| formula | symmetry | case | theory | theoretical band gap [eV] | expt. |
|---|---|---|---|---|---|
| AuLi₂S₂ | I4/mmm, #139 | - | rev-vdW-DF2 | 0.00 | - |
| NbAg₄ | R3̄m, #166 | - | DFT-HSE06 | 0.00 | - |
| ScTe₂ | Immm, #71 | - | DFT-PBEsol | 0.00 | - |
| SrCaPd2Al4Si2 | C2 | -1.2% biaxial strain in the (100) plane | HSE03+SOC | 0.00 | - |
| Ti₂Mo₂C₃ | R3̄m, #166 | - | r2SCAN+D3(BJ) | 0.00 | - |
| LiZrPdTl | P4̄3m, #215 | - | r2SCAN+rVV10 | 0.00 | - |
| C7H9NO2Se | P1 | on the lattice of C7H9NO2S | HISS | 5.48 | - |
| HfFe₂ | Fd3̄m, #227 | - | r2SCAN+SOC | 0.00 | - |
| ZrFeCoSi | P4₂22, #93 | lattice fixed to that of TiFeCoSi | DFT-r2SCAN | 0.00 | - |
| rutile-type ZrO₂ | P4₂/mnm, #136 | - | DD-r2SCANH | 5.88 | ZrO2 (P21/c): band gap = 5.5 eV |
| SnO | Pmn2₁, #31 | -1.5% (100) biaxial strain | DFT (LDA) | 1.23 | unstrained SnO (P4/nmm): band gap = 0.7 eV (indirect, optical absorption) |
| C₁₆H₁₂Se₂ | P2₁/c, #14 | - | rVV10 | 1.45 | - |
| Na4TeO5 | I4 | - | DFT-r2SCAN | 2.36 | - |
| Nb₂SiC | P6₃/mmc, #194 | +2% (0001) biaxial strain | WC | 0.00 | - |
| Mg2ScN | R-3m | - | BEEF-vdW | 0.00 | - |
| Y₂MnZrS₆ | R3, #146 | +1.6% (101̄0) biaxial strain | DFT-HSE06 | 2.59 | - |